Simulation summary

1. Li2W2O7 in P-1: r2SCAN meta-GGA (remark: doubtful) direction-averaged hole mass m$_h$ (harmonic mean) 5.315 mₑ
2. A15 Mo3Pt in Pm-3n, -0.8% uniaxial strain along [111]: EAM (force field) E$_{strain}$ 0.769 meV atom⁻¹, uniaxial stress (tension positive) -1.911 GPa
3. NiAs-type BeTe in P63/mmc: GFN1-xTB (tight binding) mean atomic volume 17.8 Å³/atom
4. cubic GeTe in Fm-3m: LAK mean atomic volume 28.4 Å³/atom [experimental value: volume 26.81 Å³/atom (diffraction)]
5. beta-GaN: B3LYP computed minimum direct band gap 3.275 eV [experimental value: band gap 3.27 eV (zinc-blende, approximate value)]
6. CuAgTi$_2$ in P4mm: DFT (PBE) K$_0$ 123 GPa
7. Ru$_3$MoZr$_2$Si$_3$ in Amm2, (001) plane strained biaxially by +1.5%: DFT (PBEsol) computed band-gap energy 0.00 eV
8. tetragonal rutile SnO$_2$, uniaxial strain ∥ [100]: +1.5%, transverse dimensions constant: SevenNet-l3i5 (machine-learned potential) lowest optical phonon frequency at Γ (imaginary shown as negative) 122.0 cm-1
9. Al$_2$GaInO$_6$ in R3, ε_[0001] = +1%, uniaxial: r2SCAN meta-GGA mean atomic volume 9.8 Å³/atom
10. CuSmLaO$_4$ in I4mm: MACE-MPA-0 (machine-learned potential) lowest optical phonon frequency at Γ (imaginary shown as negative) 112.4 cm-1
11. V$_2$Mn$_2$MgO$_8$ in Amm2: r2SCAN meta-GGA net magnetic moment μ 0.00 Bohr magnetons per atom
12. LiAlO2 in R-3m: DFT (PBEsol) lowest optical phonon frequency at Γ (imaginary shown as negative) -234.8 cm-1, average electronic part of the relative permittivity 3.056, n$_∞$ (orientational average) 1.748, birefringence n$_∥$ − n$_⊥$ relative to the optic axis -0.084 [experimental value: LiAlO2 (phase not stated): refractive index 1.624 (at 589 nm, in the basal plane)]
13. ordered PtGe$_{0.5}$Si$_{0.5}$ in Pmc2$_1$, ε_[010] = -1.5%, uniaxial: PET-OMat-S (machine-learned potential) E$_{strain}$ 1.675 meV atom⁻¹, uniaxial stress (tension positive) -2.194 GPa
14. low clinoenstatite MgSiO$_3$, (010) plane strained biaxially by -0.8%: r2SCAN meta-GGA lattice parameter a 9.300 angstrom, length of lattice vector b 8.864 angstrom, length of lattice vector c 5.124 angstrom, mass per unit volume 3.244 g/cm³, mean nearest-neighbour distance 1.689 angstrom, smallest first-neighbour distance of oxygen 1.588 angstrom [experimental value: MgSiO3 (P21/c): a = 9.607, b = 8.815, c = 5.169 Å (299 K, X-ray powder diffraction, on the paper's own axes); unstrained MgSiO3 (clinoenstatite, P21/c): density 3.19 g/cm³ (specific gravity)]
15. TaAlO$_4$ in P$\bar{4}$m2, at 6 GPa: DFT (PBEsol) computed band-gap energy 3.06 eV
16. ordered Ga$_{0.5}$Al$_{0.5}$N in P3m1, biaxially strained by +2% in the (0001) plane, cell otherwise fixed: HSE06@PBE computed band-gap energy 3.88 eV